1. TmS in Fm-3m: GGA-PBEsol mean Fermi velocity 0.430 10⁵ m/s, spin polarisation near the Fermi level -96.33 %, largest spin moment on one atom 1.214 μB; vs observed: ordered moment 4 μB (powder, for Tm, 1.7 K, neutron diffraction)
2. barium gold germanide (Ba₂Au₆Ge₃) in P6̄2m, #189, (101̄0) surface, 6.8 Å film: GGA-PBEsol density of states within about 0.2 eV of the Fermi level 0.672 states/eV per atom
3. In₆AsSb₅ in P1̄, #2, substitutional S on the Sb site (site 3 of 3), 1 in 10: SevenNet-l3i5 (machine-learned potential) substitution energy -0.92 eV
4. Rh-Ni compound RhNi₃ in Pm3̄m, #221, (111) surface, 4.1 Å film: r2SCAN+rVV10 computed band gap 0.00 eV
5. lithium barium calcium phosphide (Li₂BaCaP₂) in P3̄m1, #164, substitutional Sr on the Ba site, 1 in 4: r²SCAN lattice constant a 4.396 Å, lattice constant c 7.795 Å, mean distance from the doped site to its 14 nearest neighbours 3.477 Å, change in volume per atom -1.518 %
6. yttrium nickel zinc arsenide (Y₂Ni₄ZnAs₃) in P4̄m2, #115, neutral missing Ni atom (site 3 of 3), 30-atom cell: r²SCAN density of states within about 0.4 eV of the Fermi level 0.557 states/eV per atom
7. Li₆Sn₂SiF₁₈ in P3, #143: r²SCAN volume 10.8 Å³/atom
8. scandium hafnium zirconium nitride (ScHfZr₂N₄) in P2/m, #10, neutral missing Sc atom, 32-atom cell: r²SCAN density of states within about 0.4 eV of the Fermi level 0.248 states/eV per atom
9. calcium ruthenium hydride (Ca₂RuH₆) in Fm3̄m, #225, (111) surface, 8.2 Å film: HSE12s electron affinity 0.88 eV
10. Fe-Rh-Zn compound Fe₄Rh₅Zn in P4/mmm, #123: r2SCAN+rVV10 energy of formation -0.30 eV/atom
11. Be₂SnGeP₄ in I4̄, #82: LDA (remark: doubtful: it includes the strain energy of another functional's geometry) energy of formation -0.24 eV/atom
12. Fe-Rh-Pt compound FeRh₂Pt in I4̄m2, #119, (100) surface, 7.6 Å film: vdW-DF-C09 work function 4.92 eV
13. D019 MoCo₃ in P6₃/mmc, #194, substitutional Ag on the Co site, 1 in 18: r²SCAN substitution energy 1.90 eV
14. Ca-Au-In-Ga compound Ca₂Au₃InGa₄ in P4̄m2, #115, neutral Ca interstitial, 30-atom cell: HISS density of states within about 0.4 eV of the Fermi level 0.304 states/eV per atom
15. Ti-Nb-V-Sn compound TiNbVSn in F4̄3m, #216, (110) surface, 4.5 Å film: r²SCAN (remark: doubtful) density of states within about 0.2 eV of the Fermi level 0.876 states/eV per atom, spin polarisation near the Fermi level 1.50 %, largest spin moment on one atom 2.006 μB
16. chalcopyrite CuBSe₂, substitutional Fe on the B site, 1 in 10: r²SCAN computed widest gap near the Fermi level 0.936 eV, computed gap between filled and empty levels 0.141 eV
17. Y₆SiTe₃S₂ in C2/m, #12, (100) surface, 10.0 Å film: r2SCAN+SOC density of states within about 0.2 eV of the Fermi level 0.623 states/eV per atom
18. nickel tin antimonide (Ni₃Sn₂Sb₂) in Cm, #8, (010) surface, 4.0 Å film: MACE-MPA-0 (machine-learned potential) surface energy 0.79 J/m2
19. Mn-Au-Ni compound MnAu₅Ni₆ in Pmm2, #25: BEEF-vdW (remark: doubtful: it includes the strain energy of another functional's geometry) energy of formation 0.16 eV/atom
20. magnesium copper arsenide (MgCuAs) in P3m1, #156, (112̄0) surface, 6.2 Å film: HSE ionization energy 5.13 eV
21. Mg-V-Pd compound MgVPd₁₄ in P4/mmm, #123, substitutional Ag on the Pd site (site 1 of 5), 1 in 28: GGA-PBEsol (remark: doubtful) net spin moment of the cell 1.15 μB
22. Sn₂Mo₂S₅Se₃ in Cm, #8, freestanding sheet, 2 layers: HSE06+D3 computed smallest direct gap 0.717 eV
23. chalcopyrite CdGeP2 in I-42d, Te substituting for Cd, 1 in 10: HSE computed widest gap near the Fermi level 1.380 eV, computed gap between filled and empty levels 1.380 eV; vs observed: undoped CdGeP2 (I-42d): band gap 1.8 eV (0 K)
24. Bi₂S₂Se in Immm, #71, (010) surface, 5.5 Å film: N12-SX electron affinity 3.61 eV